| Compound | Symmetry | Case | Functional | Remark | Result | experimental value |
|---|---|---|---|---|---|---|
| Ge5SSe2Te2 | Cm, monoclinic | - | DFT-r2SCAN | - | volume 25.1 Å³/atom | - |
| CdS | R3m, rhombohedral | - | GW (G0W0 from r²SCAN) | - | computed smallest direct gap 2.070 eV | CdS (P63mc): band gap = 2.42 eV |
| Cu2CaGeS4 | I-42m, tetragonal | - | revTPSS | - | computed band gap 1.36 eV | - |
| antifluorite Mg2Si | - | -1% [111] uniaxial strain | LDA (VWN) | doubtful: the gap is so narrow that the bands may be crossed or inverted | computed smallest direct gap 1.782 eV | unstrained Mg2Si (Fm-3m): smallest direct gap = 2.17 eV |